First-principles data

## copper vanadium oxide (Cu3VO4) [Pnnm]
r2SCAN+U results
density: 5.59 g/cm³
energy above competing phases: 24 meV/atom

## F6O2TaV [Amm2], (010)-oriented surface
HSE06, as a correction to r2SCAN+rVV10 results
ionisation energy by HSE06: 11.00 eV
electron affinity by HSE06 at the most stable face: 6.86 eV

## AsFO2 [Cc]
HSE06 results
theoretical least direct gap: 3.42 eV
theoretical band gap with spin-orbit coupling: 3.39 eV

## bismuth vanadium oxide (BiVO4) [Pbcn]
an optimally tuned hybrid (PBE-based) results
tuned share of exact exchange at short range: 18.5 %
spread of the Wannier function that it's tuned on: 1.10 Å²

## calcium yttrium oxide (CaY2O4) [Pnma], (001)-oriented surface
r2SCAN results
adsorption energy of whole H2 in r2SCAN: -0.13 eV

## manganese arsenide (MnAs2) [Pnnm], (011)-oriented surface
r2SCAN results
surface energy: 0.84 J/m2

## magnesium hafnium tin selenide (Mg2HfSn2Se8) [P2_12_12_1], (010)-oriented surface
r2SCAN+rVV10 results
surface energy: 0.35 J/m2

## As7CGeIn7S32 [P1], (010)-oriented surface
r2SCAN results
surface energy: 0.30 J/m2

## rubidium scandium hafnium nitride (RbSc3Hf2N6) [P6_3/mmc]
r2SCAN results
shear modulus: 107 GPa
Young's modulus: 266 GPa

## CdCu2S4Si [I-4]
r2SCAN+rVV10 results
density: 4.34 g/cm³
energy above competing phases: 22 meV/atom
cohesive energy: 3.95 eV/atom
experiment: CdCu2S4Si (wurtz-stannite, Pmn21): density 4.258 g/cm³ (300 K, X-ray)

## Sr2Cd(PO4)2 [R3]
r2SCAN results
density: 4.95 g/cm³
energy above competing phases: 25 meV/atom
cohesive energy: 5.39 eV/atom

## Hf3N6Si2 [R-3m]
r2SCAN results
volume: 10.7 Å³/atom

## barium platinum oxide (Ba2PtO3) [Immm]
r2SCAN+rVV10 results
formation energy: -2.24 eV/atom

## Ga2O3 [R-3m], no spin
r2SCAN+rVV10 results
volume: 10.7 Å³/atom
experiment: Ga2O3 (C2/m): volume 10.44 Å³/atom (273 K, diffraction)

## Ru2MnSn intermetallic [Cmcm]
r2SCAN results
volume: 15.0 Å³/atom

## magnesium aluminum telluride (MgAl2Te4) [I-4]
r2SCAN+rVV10 results
bulk modulus: 32 GPa

## LaTh intermetallic [P4/mmm], (001)-oriented surface
r2SCAN results
adsorption energy of whole CH4 in r2SCAN: -0.07 eV

## GeO8SiZn4 [F-43m]
r2SCAN results
density: 5.83 g/cm³
energy above competing phases: 76 meV/atom
cohesive energy: 4.59 eV/atom

## Ba2Hf3Nb4O15Sr2 [P4/mmm]
r2SCAN results
theoretical band gap: 0.00 eV

## Sc6B8NF [P3m1]
r2SCAN results
flatness of the equilibrium shape: 7.09
share of the equilibrium shape on its main form of face: 79 %
mean surface energy of the equilibrium shape: 0.76 J/m²
formation energy of a 5 nm particle: -1.168 eV per atom
sphericity of the equilibrium shape: 0.53

## Ni8GaAl intermetallic [Amm2]
r2SCAN results
largest atomic moment: 0.54 μB
magnetisation: 0.32 T
size of the spin polarisation at Fermi level: 46 %
lead of parallel spins over the best other order: 8 meV per magnetic atom

## TiNiCu2 [Pmmn], (100) surface, no spin
r2SCAN results
work function: 4.56 eV

## PdAl2 [Fm-3m]
r2SCAN results
density: 5.19 g/cm³
energy above competing phases: 38 meV/atom
cohesive energy: 4.40 eV/atom
states at Fermi level: 0.37 per eV per atom

## yttrium nickel phosphide (YNi4P4) [P4/mmm], (001)-oriented surface, no spin
r2SCAN results
work function: 5.20 eV